Calculated properties

- Ta2O5 (tantalum oxide) (Pmmn): HSE06 computed band gap 3.9 eV [experiment: Ta2O5 (Amm2): band gap 4.0 eV (powder, diffuse reflectance)]
- B6O3N4 (P-62m): DD-RSH-CAM computed band gap 7.7 eV
- Sr4InAs3Te (Pbam): r²SCAN+rVV10 computed band gap 1.2 eV
- Sc2HfN3 (scandium hafnium nitride) (Immm): r²SCAN computed band gap 0.0 eV
- Ag3ZnO4 (silver zinc oxide) (R-3m): HSE06 computed band gap 0.7 eV
- ordered BeGe0.5Si0.5P2 (I-42m): HSE06+D3 computed band gap 1.2 eV
- NaAgAl2O4 (sodium silver aluminum oxide) (Pc): r²SCAN computed band gap 2.1 eV
- Sr3LaAlNb4SiO14 (P21): HSE06 computed band gap 2.4 eV
- CuTaSe2 (copper tantalum selenide) (Pnnm): HSE06 computed band gap 0.3 eV
- Ca8Cu8BiP7 (P-6m2): r²SCAN computed band gap 0.0 eV
- Ag2ZnSiO4 (Pc): DD-r²SCANH with spin-orbit coupling computed band gap 3.2 eV
- GdSc22TiTe12S24 (Pm): r²SCAN+rVV10 computed band gap 0.5 eV